Crystal  Symmetry  System  Method  Remark  Result  experimental value
Pd5B2  C2/c  (111) surface  DFT-r2SCAN  -  E_surf 1.68 J/m²  -
Cr1 Si16 Ti15  Cm  dilute Cr dopant  DFT-r2SCAN  -  dopant heat of solution ΔH_sol 0.30 eV; E_sol(dopant) at the solubility limit 0.84 eV; volume change per dopant atom -2.2 Å^3; binding energy of the impurity-vacancy pair 0.25 eV  -
(010) C12 Rh5 Y8 surface  C2/m  -  DFT-r2SCAN  -  E_surf 1.77 J/m²  -
Co3 Sc1 Ti2  P4/mmm  -  DFT-r2SCAN  -  mass per unit volume 6.25 g/cm^3; energy relative to competing phases -5 meV atom⁻¹; cohesive energy Ec 4.99 eV per atom; electronic density of states at the Fermi level N(EF) 0.38 per eV per atom  -
Y2CoC  Immm  -  DFT-r2SCAN  -  magnetization M 0.00 Bohr magnetons per atom  -
(10-1) Fe1 Ga1 Mn4 surface  C2/m  -  DFT-r2SCAN  -  E_surf 1.92 J/m²  -
As1 Nb7 O48 Pb16 Ti4 Zn4  Cm  -  DFT-r2SCAN  -  formation energy per atom -2.14 eV per atom  -
Ba3CuGa2  C2/c  (131) surface  DFT-r2SCAN  -  work function Φ 2.69 eV  -
Ca3YNi8  R3m  -  DFT-r2SCAN  -  mass per unit volume 6.26 g/cm^3; energy relative to competing phases 21 meV atom⁻¹; cohesive energy Ec 4.14 eV per atom; electronic density of states at the Fermi level N(EF) 0.93 per eV per atom  -
(111) B1 Eu1 Rh3 surface  Pm-3m  -  r2SCAN+rVV10  -  work function Φ 4.04 eV  -
(10-11) AlB2-type ThNi2 surface  -  nonmagnetic calculation  DFT-r2SCAN  -  work function Φ 3.31 eV  -
ferruccite (NaBF4)  Cmcm  -  GW (G0W0@r2SCAN)  -  calculated Eg 14.14 eV  -
CaBi2O4  C2/m  -  r2SCAN+rVV10  -  mass per unit volume 7.39 g/cm^3; energy relative to competing phases 28 meV atom⁻¹; cohesive energy Ec 4.54 eV per atom  -
pyrophanite (MnTiO3)  -  -  DFT-r2SCAN  -  rigidity modulus 68 GPa; Young modulus 182 GPa  -
Ge1 Si3 Ti2  C222_1  -  DFT-r2SCAN  -  calculated Eg 0.00 eV  -
double perovskite NaLaMgTeO6  -  -  r2SCAN+rVV10  -  mass per unit volume 5.69 g/cm^3; energy relative to competing phases -24 meV atom⁻¹; cohesive energy Ec 5.15 eV per atom  -
BaGa2GeS6  P1  -  an optimally tuned hybrid with spin-orbit coupling  -  calculated Eg 4.41 eV  BaGa2GeS6 (trigonal, R3): band gap 3.23 eV
TaGa2  Cmcm  (010) surface, slab: large  BEEF-vdW, on RPBE's structures  -  H adsorption energy (BEEF-vdW) -0.08 eV  -
(11-3) Cl4 Mn1 Na1 surface  C2/c  -  r2SCAN+rVV10  -  E_surf 0.24 J/m²  -
Zn2GeSiN4  P21  Ga on Zn's site  a hydrogen-like model (on r2SCAN's band mass)  a hydrogen-like estimate  donor level below the CBM (HSE06) 0.04 eV; deepest defect level from the nearest band edge (HSE06) 0.04 eV  -
B3 V2  Cmcm  compare: mixture  BEEF-vdW  -  E_f (BEEF-vdW) -0.799 eV per atom; standard deviation σ_BEEF of the formation energy E_f 0.106 eV per atom; ensemble spread of the energy of decomposition into competing phases 2 meV atom⁻¹; share of ensemble functionals that energetically favor it over the mixture of competing phases 32 %  formation enthalpy -82.5 kcal/mol (298 K)
Pd5AlP  P4/mmm  (201) surface  DFT-r2SCAN  -  E_surf 1.61 J/m²  -
Ga4Al4SnSb6Te  F-43m  no spin  r2SCAN+rVV10  -  mass per unit volume 4.85 g/cm^3; cohesive energy Ec 3.28 eV per atom; electronic density of states at the Fermi level N(EF) 0.015 per eV per atom  -
Co3Ge2  R-3m  (01-12) surface  DFT-r2SCAN  -  E_surf 1.43 J/m²  -
Cs1 Cu1 O8 S2  C2/m  -  r2SCAN+U  -  magnetization M 0.00 Bohr magnetons per atom  -
cotunnite-type PbF2  -  -  derived from HSE06+D3, and from the study of self-trapping (r2SCAN, with the carrier's self-interaction removed), with any spin-orbit correction  -  calculated energy gap, corrected for any spin-orbit coupling, minus the depth of the self-trapped hole (STH) state measured from the VBM 2.54 eV  -
Ge1 Se6 Si2  C2/c  -  r2SCAN+rVV10  -  elongation of the equilibrium morphology 1.19; flatness of the equilibrium crystal shape 1.4; average surface energy γ_avg of the Wulff particle 0.42 J/m²; E_f of a 5 nm nanoparticle -0.291 eV per atom; sphericity (Wulff construction) 0.90  -
Mn  Im-3m  no spin  DFT-r2SCAN  -  cell volume per atom 10.5 A^3/atom  Mn (I-43m): volume 12.20 Å³/atom (diffraction)
Hf3Ir  I-42m  -  DFT-r2SCAN  the magnetic order is undecided  magnetization M 0.06 Bohr magnetons per atom  -
(121) Ge1 Mg40 N32 Zn7 surface  Imm2  -  DFT-r2SCAN  -  E_surf 1.15 J/m²  -
O2 Si1  Cm  aluminum substitutional on silicon  r2SCAN, against HSE06's band edges  -  EA − EV 3.09 eV; deepest defect transition level, from the nearer of the VBM and CBM 3.09 eV; defect-related photoluminescence (PL) peak energy 2.80 eV; classical barrier for nonradiative carrier capture 1.29 eV  -
Al2 Si4 W3  C2  -  DFT-r2SCAN  -  root-mean-square Fermi speed ⟨v_F²⟩^(1/2) 3.29 10⁵ m/s; plasma frequency along the a axis 2.08 eV; Drude plasma frequency for E ∥ b 2.37 eV; Drude plasma frequency for E ∥ c 3.68 eV  -